First-principles data

tetragonal IrPt3 intermetallic (P4/nmm) / PET-OMat-S (machine-learned potential) / volume per atom 15 Å3/atom
cubic P (Pa-3), 1.5 GPa / r2SCAN+D3(BJ) / volume per atom 14 Å3/atom [measured: P (Cmce) at ambient pressure: volume = 19.03 Å³/atom (293 K, diffraction)]
orthorhombic MnFe2 intermetallic (Fmmm) / PBEsol / volume per atom 11 Å3/atom
rhombohedral BaBiO3 / PBEsol / volume per atom 16 Å3/atom [measured: volume = 16.58 Å³/atom (diffraction)]
monoclinic Tl4RuO4 (thallium ruthenium oxide) (C2/m) / MACE-MPA-0 (machine-learned potential) (remark: doubtful: it relaxed to a cell whose proportions differ from the given one's by over 8%) / volume per atom 23 Å3/atom
TaNb3S5Te3 (P3m1) / rev-vdW-DF2 / volume per atom 22 Å3/atom
tetragonal ZrHf4Co intermetallic (P4/mmm) / HSE06 / volume per atom 20 Å3/atom
tetragonal Sr3Sc2Cr2As2O5 (I4/mmm) / SevenNet-l3i5 (machine-learned potential) / volume per atom 17 Å3/atom
tetragonal YHfGe (yttrium hafnium germanide) (I4/mmm) / PET-MAD-S 1.6 (machine-learned potential) / volume per atom 23 Å3/atom
TiAl3-type VPt3, (001) biaxial strain, ε = -2.4% / MEAM (force field) / volume per atom 14 Å3/atom [measured: unstrained VPt3 (I4/mmm): volume = 14.36 Å³/atom (diffraction)]
orthorhombic Ba2LiAuIn4 intermetallic (Amm2) / HSE06 / volume per atom 29 Å3/atom
scheelite-type LuVO4 (I41/a) / PET-OMat-S (machine-learned potential) / volume per atom 12 Å3/atom [measured: LuVO4 (I41/amd): volume = 12.80 Å³/atom (298 K, diffraction)]
tetragonal Pd4Co4Si3Ge (I4mm) / r2SCAN / volume per atom 13 Å3/atom
tetragonal Cu2SrSnSe4 (copper strontium tin selenide) (I-42m) / PBEsol / volume per atom 24 Å3/atom
hexagonal CsHgNO3Cl2 (P63/mmc) / HSE06 (remark: doubtful: it relaxed to a cell whose proportions differ from the given one's by over 8%) / volume per atom 24 Å3/atom
hexagonal Sc5Ge3 (scandium germanide) (P63/mcm), (0001) biaxial strain, ε = +1.5% / r2SCAN / volume per atom 21 Å3/atom
TiNbPt3Al3 (Pmm2) / PBEsol / volume per atom 15 Å3/atom
orthorhombic MgZnSe2 (magnesium zinc selenide) (Fdd2) / HSE06 / volume per atom 25 Å3/atom
orthorhombic SrSnO3 (strontium tin oxide) (Imma), (100) biaxial strain, ε = -2% / SevenNet-l3i5 (machine-learned potential) / volume per atom 13 Å3/atom [measured: unstrained SrSnO3 (Pnma): volume = 13.07 Å³/atom (diffraction)]
tetragonal CrTi2NbN4 (chromium titanium niobium nitride) (I-4m2) / PET-OMat-S (machine-learned potential) / volume per atom 10 Å3/atom
stannite Cu2CdSiTe4 (I-42m), (100) biaxial strain, ε = -4.5% / PBEsol / volume per atom 26 Å3/atom
monoclinic TiGeO4 (Cm) / r2SCAN / volume per atom 11 Å3/atom
orthorhombic Ta2TiMoSi4 (tantalum titanium molybdenum silicide) (Pmm2) / PBEsol / volume per atom 15 Å3/atom
hexagonal GdF3 (gadolinium fluoride) (P63/m) / HSEsol / volume per atom 14 Å3/atom